Q: What does rigid-ion Morse (force field) give for TiSn2SiO8 (P3m1)?
A: The cell volume per atom is 24.2 Å³ per atom.

Task: estimate the DFT (PBE) result for double perovskite Ba2CaMoO6 ((001) in-plane biaxial strain of -1.5%).
Answer: lowest Γ-point phonon frequency excluding acoustic modes (imaginary reported as negative) -110.8 cm^-1, direction-averaged optical dielectric constant 4.808, static refractive index n(0) averaged over directions 2.193 and birefringence Δn (ne − no) -0.005

Task: estimate the DFT (PBE) result for GeTiO3 (No. 221).
Answer: cell volume per atom 11.7 Å³ per atom

Q: What does DFT (PBEsol) give for WMo2Si6 (No. 21) (uniaxial strain ∥ [010]: -1.6%)?
A: The unit cell dimension a is 4.591 Å, the unit-cell parameter b is 7.803 Å, the c lattice constant is 6.614 Å, the density is 7.628 g cm⁻³, the average nearest-neighbour interatomic distance is 2.556 Å and the shortest bond length from Mo to its first coordination sphere is 2.561 Å.

Q: What does PET-OMat-S+D3(BJ) (machine-learned potential) give for BiSbSeTe2 (No. 8) ((001) in-plane biaxial strain of +1.5%)?
A: The cell volume per atom is 31.4 Å³ per atom.

Task: estimate the DFT (PBE) result for NiCrO3 (No. 146).
Answer: largest atomic spin magnetic moment 2.292 Bohr magnetons

In the lab, CdCl2 (R-3m) shows a band gap of 6.4 eV (single crystal, near-normal-incidence reflectance).
Q: What does DFT (PBE) give for cadmium dichloride (No. 166)?
A: The calculated bandgap is 3.42 eV.

Task: estimate the rVV10 result for SnCd3Se2Te2 (No. 6) (cell parameters taken from SnGe3Se2Te2).
Answer: D(E) averaged from about 0.2 eV below to about 0.2 eV above EF 0.248 states/eV per atom

Q: What does MS2 give for AgNaBeF4 (No. 173) (remark: doubtful: it includes the strain energy of another functional's geometry)?
A: The formation energy from the elements is -2.38 eV/atom.

Q: What does rev-vdW-DF2 give for Ag5FI4 (I4/mmm) (remark: doubtful: so small a gap may close between the k-points)?
A: The calculated bandgap is 0.09 eV.

As measured, HfSe2 (1T, P-3m1) at ambient pressure has a smallest direct gap of 2.02 eV (reflectivity).
Q: What does r2SCAN+rVV10 give for 1T-hafnium(IV) selenide (No. 164) (2 GPa)?
A: The calculated smallest direct gap is 1.577 eV.

Task: estimate the PBE+D3(BJ) result for Hf4Se7Te (Pm) (+2% biaxial strain in the (001) plane).
Answer: cell volume per atom 25.6 Å³ per atom

Task: estimate the DFT (PBEsol) result for Pb2ZrSnO6 (No. 123) (8 GPa) (remark: doubtful).
Answer: hole effective mass (harmonic mean over directions) 0.467 mₑ

Q: What does DFT (PBEsol) give for NaCuSe (No. 129) (+2.4% axial strain along [110] at fixed cross-section) (remark: without LO-TO splitting)?
A: The highest phonon wavenumber at q = 0 (without LO–TO splitting) is 190 cm^-1.

Q: What does revPBE give for BaAl2SnO6 (I-42m)?
A: The hole effective mass (harmonic mean over directions) is 1.046 mₑ.

Task: estimate the HSE06@PBE result for RbAlSiO4 (No. 173) (uniaxial strain ∥ [11-20]: -1.5%).
Answer: calculated bandgap 6.28 eV